Computed values

Calculations on ordered Hf0.5Ti0.5Se0.5S2.5 (Pm) with r²SCAN+rVV10 yield a volume per atom of 20.1 Å3/atom.

Calculations on TiAsTe (Immm) with rev-vdW-DF2 yield a volume per atom of 20.2 Å3/atom. In the lab, it shows a volume of 20.00 Å³/atom (153 K, diffraction).

With r2SCAN meta-GGA, we obtain for RbVB2O6 (P21/c) a volume per atom of 15.4 Å3/atom.

With r²SCAN+rVV10, we obtain for Cs2Ca(TeO3)2 (R-3m) a volume per atom of 20.4 Å3/atom.